Task: estimate the r²SCAN result for ZnSr2S3 (space group Pnma, #62).
Answer: aa component of the lattice thermal conductivity tensor at 300 K (BTE with r2SCAN force constants) 1.66 W m⁻¹ K⁻¹, lattice thermal conductivity along the b axis at 300 K (BTE, r2SCAN) 3.01 W m⁻¹ K⁻¹, lattice thermal conductivity κ_L in the c direction at 300 K from the phonon BTE with the r2SCAN functional 1.46 W m⁻¹ K⁻¹, phonon mean free path at 50% cumulative lattice thermal conductivity at 300 K (BTE, r2SCAN) 19.7 nm, mean κ_lat at 300 K with no phonon–isotope scattering (r2SCAN phonon BTE) 2.06 W m⁻¹ K⁻¹ and τ_4ph⁻¹/τ_tot⁻¹ for heat-carrying modes (r2SCAN-BTE, T = 300 K) 7.0 %

Q: What does r2SCAN+rVV10 give for GaSiTe (space group R-3m, #166)?
A: The aa component of the lattice thermal conductivity tensor at 300 K (BTE with r2SCAN force constants) is 33.66 W m⁻¹ K⁻¹, the lattice thermal conductivity along the b axis at 300 K (BTE, r2SCAN) is 33.66 W m⁻¹ K⁻¹, the lattice thermal conductivity κ_L in the c direction at 300 K from the phonon BTE with the r2SCAN functional is 2.40 W m⁻¹ K⁻¹, the phonon mean free path at 50% cumulative lattice thermal conductivity at 300 K (BTE, r2SCAN) is 149.2 nm, the mean κ_lat at 300 K with no phonon–isotope scattering (r2SCAN phonon BTE) is 26.69 W m⁻¹ K⁻¹ and the τ_4ph⁻¹/τ_tot⁻¹ for heat-carrying modes (r2SCAN-BTE, T = 300 K) is 15.7 %.

Task: estimate the r²SCAN result for CuLaBaTe3 (space group Pnma, #62).
Answer: aa component of the lattice thermal conductivity tensor at 300 K (BTE with r2SCAN force constants) 0.79 W m⁻¹ K⁻¹, lattice thermal conductivity along the b axis at 300 K (BTE, r2SCAN) 1.45 W m⁻¹ K⁻¹, lattice thermal conductivity κ_L in the c direction at 300 K from the phonon BTE with the r2SCAN functional 0.65 W m⁻¹ K⁻¹, phonon mean free path at 50% cumulative lattice thermal conductivity at 300 K (BTE, r2SCAN) 15.4 nm, mean κ_lat at 300 K with no phonon–isotope scattering (r2SCAN phonon BTE) 0.97 W m⁻¹ K⁻¹ and τ_4ph⁻¹/τ_tot⁻¹ for heat-carrying modes (r2SCAN-BTE, T = 300 K) 10.7 %

When LiGaO2 (Pna21) is measured, the thermal conductivity is 17 W/(m K) (single crystal, 295 K, 3-omega).
Q: What does r²SCAN give for beta-lithium gallium oxide?
A: The aa component of the lattice thermal conductivity tensor at 300 K (BTE with r2SCAN force constants) is 21.96 W m⁻¹ K⁻¹, the lattice thermal conductivity along the b axis at 300 K (BTE, r2SCAN) is 20.05 W m⁻¹ K⁻¹, the lattice thermal conductivity κ_L in the c direction at 300 K from the phonon BTE with the r2SCAN functional is 23.24 W m⁻¹ K⁻¹, the phonon mean free path at 50% cumulative lattice thermal conductivity at 300 K (BTE, r2SCAN) is 124.6 nm, the mean κ_lat at 300 K with no phonon–isotope scattering (r2SCAN phonon BTE) is 22.19 W m⁻¹ K⁻¹ and the τ_4ph⁻¹/τ_tot⁻¹ for heat-carrying modes (r2SCAN-BTE, T = 300 K) is 3.7 %.

Q: What does r²SCAN give for AlGaAsP (space group R3m, #160)?
A: The aa component of the lattice thermal conductivity tensor at 300 K (BTE with r2SCAN force constants) is 51.58 W m⁻¹ K⁻¹, the lattice thermal conductivity along the b axis at 300 K (BTE, r2SCAN) is 51.58 W m⁻¹ K⁻¹, the lattice thermal conductivity κ_L in the c direction at 300 K from the phonon BTE with the r2SCAN functional is 45.21 W m⁻¹ K⁻¹, the phonon mean free path at 50% cumulative lattice thermal conductivity at 300 K (BTE, r2SCAN) is 282.0 nm, the mean κ_lat at 300 K with no phonon–isotope scattering (r2SCAN phonon BTE) is 50.81 W m⁻¹ K⁻¹ and the τ_4ph⁻¹/τ_tot⁻¹ for heat-carrying modes (r2SCAN-BTE, T = 300 K) is 8.2 %.

Q: What does r²SCAN give for Ca2SrO3 (space group P-3m1, #164)?
A: The aa component of the lattice thermal conductivity tensor at 300 K (BTE with r2SCAN force constants) is 9.51 W m⁻¹ K⁻¹, the lattice thermal conductivity along the b axis at 300 K (BTE, r2SCAN) is 9.51 W m⁻¹ K⁻¹, the lattice thermal conductivity κ_L in the c direction at 300 K from the phonon BTE with the r2SCAN functional is 8.26 W m⁻¹ K⁻¹, the phonon mean free path at 50% cumulative lattice thermal conductivity at 300 K (BTE, r2SCAN) is 31.6 nm, the mean κ_lat at 300 K with no phonon–isotope scattering (r2SCAN phonon BTE) is 9.18 W m⁻¹ K⁻¹ and the τ_4ph⁻¹/τ_tot⁻¹ for heat-carrying modes (r2SCAN-BTE, T = 300 K) is 6.6 %.

Task: estimate the r²SCAN result for MnAc2O5 (space group Pnma, #62) (remark: without scattering by spins).
Answer: aa component of the lattice thermal conductivity tensor at 300 K (BTE with r2SCAN force constants) 1.64 W m⁻¹ K⁻¹, lattice thermal conductivity along the b axis at 300 K (BTE, r2SCAN) 2.42 W m⁻¹ K⁻¹, lattice thermal conductivity κ_L in the c direction at 300 K from the phonon BTE with the r2SCAN functional 1.22 W m⁻¹ K⁻¹, mean κ_lat at 300 K with no phonon–isotope scattering (r2SCAN phonon BTE) 1.77 W m⁻¹ K⁻¹ and r2SCAN Boltzmann-transport lattice thermal conductivity κ_l along the best-conducting direction at 300 K 2.42 W m⁻¹ K⁻¹

Q: What does r2SCAN+rVV10 give for CdMgTeSe (space group R3m, #160)?
A: The aa component of the lattice thermal conductivity tensor at 300 K (BTE with r2SCAN force constants) is 7.02 W m⁻¹ K⁻¹, the lattice thermal conductivity along the b axis at 300 K (BTE, r2SCAN) is 7.02 W m⁻¹ K⁻¹, the lattice thermal conductivity κ_L in the c direction at 300 K from the phonon BTE with the r2SCAN functional is 5.61 W m⁻¹ K⁻¹, the phonon mean free path at 50% cumulative lattice thermal conductivity at 300 K (BTE, r2SCAN) is 48.5 nm, the mean κ_lat at 300 K with no phonon–isotope scattering (r2SCAN phonon BTE) is 6.74 W m⁻¹ K⁻¹ and the τ_4ph⁻¹/τ_tot⁻¹ for heat-carrying modes (r2SCAN-BTE, T = 300 K) is 24.3 %.

Task: estimate the r²SCAN result for triclinic bismuth tantalate.
Answer: aa component of the lattice thermal conductivity tensor at 300 K (BTE with r2SCAN force constants) 1.96 W m⁻¹ K⁻¹, lattice thermal conductivity along the b axis at 300 K (BTE, r2SCAN) 1.79 W m⁻¹ K⁻¹, lattice thermal conductivity κ_L in the c direction at 300 K from the phonon BTE with the r2SCAN functional 2.38 W m⁻¹ K⁻¹, phonon mean free path at 50% cumulative lattice thermal conductivity at 300 K (BTE, r2SCAN) 6.5 nm, mean κ_lat at 300 K with no phonon–isotope scattering (r2SCAN phonon BTE) 2.03 W m⁻¹ K⁻¹ and τ_4ph⁻¹/τ_tot⁻¹ for heat-carrying modes (r2SCAN-BTE, T = 300 K) 13.1 %

Q: What does r²SCAN give for LuYO4 (space group Cm, #8)?
A: The aa component of the lattice thermal conductivity tensor at 300 K (BTE with r2SCAN force constants) is 17.85 W m⁻¹ K⁻¹, the lattice thermal conductivity along the b axis at 300 K (BTE, r2SCAN) is 16.75 W m⁻¹ K⁻¹, the lattice thermal conductivity κ_L in the c direction at 300 K from the phonon BTE with the r2SCAN functional is 12.53 W m⁻¹ K⁻¹, the phonon mean free path at 50% cumulative lattice thermal conductivity at 300 K (BTE, r2SCAN) is 55.5 nm, the mean κ_lat at 300 K with no phonon–isotope scattering (r2SCAN phonon BTE) is 15.72 W m⁻¹ K⁻¹ and the τ_4ph⁻¹/τ_tot⁻¹ for heat-carrying modes (r2SCAN-BTE, T = 300 K) is 2.7 %.

Task: estimate the r2SCAN+rVV10 result for In3AgP2Te2 (space group P-4m2, #115).
Answer: aa component of the lattice thermal conductivity tensor at 300 K (BTE with r2SCAN force constants) 2.53 W m⁻¹ K⁻¹, lattice thermal conductivity along the b axis at 300 K (BTE, r2SCAN) 2.53 W m⁻¹ K⁻¹, lattice thermal conductivity κ_L in the c direction at 300 K from the phonon BTE with the r2SCAN functional 1.04 W m⁻¹ K⁻¹, phonon mean free path at 50% cumulative lattice thermal conductivity at 300 K (BTE, r2SCAN) 14.9 nm, mean κ_lat at 300 K with no phonon–isotope scattering (r2SCAN phonon BTE) 2.04 W m⁻¹ K⁻¹ and τ_4ph⁻¹/τ_tot⁻¹ for heat-carrying modes (r2SCAN-BTE, T = 300 K) 31.1 %

Q: What does r2SCAN+rVV10 give for Ca5Ga2As6 (space group Pbam)?
A: The aa component of the lattice thermal conductivity tensor at 300 K (BTE with r2SCAN force constants) is 2.28 W m⁻¹ K⁻¹, the lattice thermal conductivity along the b axis at 300 K (BTE, r2SCAN) is 2.15 W m⁻¹ K⁻¹, the lattice thermal conductivity κ_L in the c direction at 300 K from the phonon BTE with the r2SCAN functional is 4.11 W m⁻¹ K⁻¹, the phonon mean free path at 50% cumulative lattice thermal conductivity at 300 K (BTE, r2SCAN) is 24.2 nm, the mean κ_lat at 300 K with no phonon–isotope scattering (r2SCAN phonon BTE) is 2.87 W m⁻¹ K⁻¹ and the τ_4ph⁻¹/τ_tot⁻¹ for heat-carrying modes (r2SCAN-BTE, T = 300 K) is 5.8 %.

Task: estimate the r²SCAN result for AlZn2O2N (space group Cmc2_1, #36).
Answer: aa component of the lattice thermal conductivity tensor at 300 K (BTE with r2SCAN force constants) 23.57 W m⁻¹ K⁻¹, lattice thermal conductivity along the b axis at 300 K (BTE, r2SCAN) 26.55 W m⁻¹ K⁻¹, lattice thermal conductivity κ_L in the c direction at 300 K from the phonon BTE with the r2SCAN functional 26.25 W m⁻¹ K⁻¹, phonon mean free path at 50% cumulative lattice thermal conductivity at 300 K (BTE, r2SCAN) 234.9 nm, mean κ_lat at 300 K with no phonon–isotope scattering (r2SCAN phonon BTE) 26.78 W m⁻¹ K⁻¹ and τ_4ph⁻¹/τ_tot⁻¹ for heat-carrying modes (r2SCAN-BTE, T = 300 K) 6.6 %

Q: What does r²SCAN give for ZnMgS2 (space group P-4m2, #115)?
A: The aa component of the lattice thermal conductivity tensor at 300 K (BTE with r2SCAN force constants) is 18.90 W m⁻¹ K⁻¹, the lattice thermal conductivity along the b axis at 300 K (BTE, r2SCAN) is 18.90 W m⁻¹ K⁻¹, the lattice thermal conductivity κ_L in the c direction at 300 K from the phonon BTE with the r2SCAN functional is 15.03 W m⁻¹ K⁻¹, the phonon mean free path at 50% cumulative lattice thermal conductivity at 300 K (BTE, r2SCAN) is 96.3 nm, the mean κ_lat at 300 K with no phonon–isotope scattering (r2SCAN phonon BTE) is 18.55 W m⁻¹ K⁻¹ and the 4ph share of heat-carrying phonon scattering at T = 300 K in r2SCAN is 9.7 %.

Task: estimate the r2SCAN+rVV10 result for GeSiO3 (space group R-3, #148).
Answer: aa component of the lattice thermal conductivity tensor at 300 K (BTE with r2SCAN force constants) 28.16 W m⁻¹ K⁻¹, lattice thermal conductivity along the b axis at 300 K (BTE, r2SCAN) 28.16 W m⁻¹ K⁻¹, lattice thermal conductivity κ_L in the c direction at 300 K from the phonon BTE with the r2SCAN functional 6.42 W m⁻¹ K⁻¹, phonon mean free path at 50% cumulative lattice thermal conductivity at 300 K (BTE, r2SCAN) 91.2 nm, mean κ_lat at 300 K with no phonon–isotope scattering (r2SCAN phonon BTE) 21.37 W m⁻¹ K⁻¹ and τ_4ph⁻¹/τ_tot⁻¹ for heat-carrying modes (r2SCAN-BTE, T = 300 K) 2.5 %

Task: estimate the r²SCAN result for TiGeO4 (space group Cmmm, #65).
Answer: aa component of the lattice thermal conductivity tensor at 300 K (BTE with r2SCAN force constants) 12.88 W m⁻¹ K⁻¹, lattice thermal conductivity along the b axis at 300 K (BTE, r2SCAN) 16.53 W m⁻¹ K⁻¹, lattice thermal conductivity κ_L in the c direction at 300 K from the phonon BTE with the r2SCAN functional 27.61 W m⁻¹ K⁻¹, phonon mean free path at 50% cumulative lattice thermal conductivity at 300 K (BTE, r2SCAN) 23.5 nm, mean κ_lat at 300 K with no phonon–isotope scattering (r2SCAN phonon BTE) 19.31 W m⁻¹ K⁻¹ and τ_4ph⁻¹/τ_tot⁻¹ for heat-carrying modes (r2SCAN-BTE, T = 300 K) 6.4 %

Q: What does r²SCAN give for chalcopyrite copper gallium selenide (space group I-42d, #122)?
A: The aa component of the lattice thermal conductivity tensor at 300 K (BTE with r2SCAN force constants) is 8.09 W m⁻¹ K⁻¹, the lattice thermal conductivity along the b axis at 300 K (BTE, r2SCAN) is 8.09 W m⁻¹ K⁻¹, the lattice thermal conductivity κ_L in the c direction at 300 K from the phonon BTE with the r2SCAN functional is 8.73 W m⁻¹ K⁻¹, the phonon mean free path at 50% cumulative lattice thermal conductivity at 300 K (BTE, r2SCAN) is 296.5 nm, the mean κ_lat at 300 K with no phonon–isotope scattering (r2SCAN phonon BTE) is 8.37 W m⁻¹ K⁻¹ and the 4ph share of heat-carrying phonon scattering at T = 300 K in r2SCAN is 15.4 %.

Task: estimate the r2SCAN+rVV10 result for 3R-zirconium dichloride.
Answer: aa component of the lattice thermal conductivity tensor at 300 K (BTE with r2SCAN force constants) 37.10 W m⁻¹ K⁻¹, lattice thermal conductivity along the b axis at 300 K (BTE, r2SCAN) 37.10 W m⁻¹ K⁻¹, lattice thermal conductivity κ_L in the c direction at 300 K from the phonon BTE with the r2SCAN functional 1.89 W m⁻¹ K⁻¹, phonon mean free path at 50% cumulative lattice thermal conductivity at 300 K (BTE, r2SCAN) 66.5 nm, mean κ_lat at 300 K with no phonon–isotope scattering (r2SCAN phonon BTE) 27.81 W m⁻¹ K⁻¹ and τ_4ph⁻¹/τ_tot⁻¹ for heat-carrying modes (r2SCAN-BTE, T = 300 K) 4.1 %

Task: estimate the r²SCAN result for Cd3HgO4 (space group Pmn2_1, #31) (remark: without scattering by electrons).
Answer: aa component of the lattice thermal conductivity tensor at 300 K (BTE with r2SCAN force constants) 1.65 W m⁻¹ K⁻¹, lattice thermal conductivity along the b axis at 300 K (BTE, r2SCAN) 1.50 W m⁻¹ K⁻¹, lattice thermal conductivity κ_L in the c direction at 300 K from the phonon BTE with the r2SCAN functional 2.29 W m⁻¹ K⁻¹, mean κ_lat at 300 K with no phonon–isotope scattering (r2SCAN phonon BTE) 1.83 W m⁻¹ K⁻¹ and r2SCAN Boltzmann-transport lattice thermal conductivity κ_l along the best-conducting direction at 300 K 2.29 W m⁻¹ K⁻¹

Task: estimate the r²SCAN result for Cu2SiTe2S (space group Cmc21).
Answer: aa component of the lattice thermal conductivity tensor at 300 K (BTE with r2SCAN force constants) 4.22 W m⁻¹ K⁻¹, lattice thermal conductivity along the b axis at 300 K (BTE, r2SCAN) 4.32 W m⁻¹ K⁻¹, lattice thermal conductivity κ_L in the c direction at 300 K from the phonon BTE with the r2SCAN functional 4.59 W m⁻¹ K⁻¹, phonon mean free path at 50% cumulative lattice thermal conductivity at 300 K (BTE, r2SCAN) 135.5 nm, mean κ_lat at 300 K with no phonon–isotope scattering (r2SCAN phonon BTE) 4.43 W m⁻¹ K⁻¹ and τ_4ph⁻¹/τ_tot⁻¹ for heat-carrying modes (r2SCAN-BTE, T = 300 K) 10.7 %

Experiment gives MgTiO3 (R-3) a thermal conductivity of 7.53 W/(m K) (commercial dielectric ceramic grade) and a thermal conductivity of 6.7 W/(m K) (ceramic, 298 K, 1.7% porosity).
Q: What does r²SCAN give for lithium niobate-type magnesium metatitanate?
A: The aa component of the lattice thermal conductivity tensor at 300 K (BTE with r2SCAN force constants) is 12.62 W m⁻¹ K⁻¹, the lattice thermal conductivity along the b axis at 300 K (BTE, r2SCAN) is 12.62 W m⁻¹ K⁻¹, the lattice thermal conductivity κ_L in the c direction at 300 K from the phonon BTE with the r2SCAN functional is 12.27 W m⁻¹ K⁻¹, the phonon mean free path at 50% cumulative lattice thermal conductivity at 300 K (BTE, r2SCAN) is 32.0 nm, the mean κ_lat at 300 K with no phonon–isotope scattering (r2SCAN phonon BTE) is 12.66 W m⁻¹ K⁻¹ and the τ_4ph⁻¹/τ_tot⁻¹ for heat-carrying modes (r2SCAN-BTE, T = 300 K) is 3.9 %.

Q: What does r²SCAN give for Cd2Ge2As3P (space group C2, #5)?
A: The aa component of the lattice thermal conductivity tensor at 300 K (BTE with r2SCAN force constants) is 7.03 W m⁻¹ K⁻¹, the lattice thermal conductivity along the b axis at 300 K (BTE, r2SCAN) is 7.22 W m⁻¹ K⁻¹, the lattice thermal conductivity κ_L in the c direction at 300 K from the phonon BTE with the r2SCAN functional is 7.29 W m⁻¹ K⁻¹, the phonon mean free path at 50% cumulative lattice thermal conductivity at 300 K (BTE, r2SCAN) is 223.0 nm, the mean κ_lat at 300 K with no phonon–isotope scattering (r2SCAN phonon BTE) is 7.30 W m⁻¹ K⁻¹ and the τ_4ph⁻¹/τ_tot⁻¹ for heat-carrying modes (r2SCAN-BTE, T = 300 K) is 11.5 %.

Q: What does r2SCAN+rVV10 give for Cd4TeSe3 (space group R3m, #160)?
A: The aa component of the lattice thermal conductivity tensor at 300 K (BTE with r2SCAN force constants) is 3.69 W m⁻¹ K⁻¹, the lattice thermal conductivity along the b axis at 300 K (BTE, r2SCAN) is 3.69 W m⁻¹ K⁻¹, the lattice thermal conductivity κ_L in the c direction at 300 K from the phonon BTE with the r2SCAN functional is 3.41 W m⁻¹ K⁻¹, the phonon mean free path at 50% cumulative lattice thermal conductivity at 300 K (BTE, r2SCAN) is 79.1 nm, the mean κ_lat at 300 K with no phonon–isotope scattering (r2SCAN phonon BTE) is 3.65 W m⁻¹ K⁻¹ and the τ_4ph⁻¹/τ_tot⁻¹ for heat-carrying modes (r2SCAN-BTE, T = 300 K) is 33.0 %.

Q: What does r2SCAN+rVV10 give for Bi2OS2 (space group P4/nmm, #129)?
A: The aa component of the lattice thermal conductivity tensor at 300 K (BTE with r2SCAN force constants) is 3.89 W m⁻¹ K⁻¹, the lattice thermal conductivity along the b axis at 300 K (BTE, r2SCAN) is 3.89 W m⁻¹ K⁻¹, the lattice thermal conductivity κ_L in the c direction at 300 K from the phonon BTE with the r2SCAN functional is 0.94 W m⁻¹ K⁻¹, the phonon mean free path at 50% cumulative lattice thermal conductivity at 300 K (BTE, r2SCAN) is 9.6 nm, the mean κ_lat at 300 K with no phonon–isotope scattering (r2SCAN phonon BTE) is 2.91 W m⁻¹ K⁻¹ and the τ_4ph⁻¹/τ_tot⁻¹ for heat-carrying modes (r2SCAN-BTE, T = 300 K) is 9.6 %.